[r2SCAN+D3(BJ)] Lu₄N₂S₂Se in C2/m: volume per atom = 20.0 A^3/atom
[HSE03+SOC] Al₂CuPtIr₂ in C2: volume per atom = 13.8 A^3/atom
[r2SCAN] Ti₃Si in Pm-3m: volume per atom = 15.5 A^3/atom
[rev-vdW-DF2] TaSiSb in P4/nmm: volume per atom = 18.7 A^3/atom
[PBEsol] Rb3BAs2 in C2/c, at 4.5 GPa: volume per atom = 28.1 A^3/atom; vs lab value: Rb3BAs2 (C2/c) at ambient pressure: volume 34.62 Å³/atom (diffraction)
[WC] BaTeSe₂ in P4mm: volume per atom = 30.8 A^3/atom
[PBEsol] CaYCo2Ge2 in P-3m1: volume per atom = 18.2 A^3/atom
[PBEsol] AuNa₃Se₂ in R-3c: volume per atom = 25.6 A^3/atom